DFT results

Compound	Symmetry	Case	Theory	Result	measured
InPS4	I-4	r²SCAN-relaxed geometry	G₀W₀@r2SCAN	calculated VBM–CBM gap 3.98 eV	band gap 3.44 eV
rock-salt LiH	-	-	BLYP	ion-clamped dielectric constant 3.92	electronic permittivity 3.61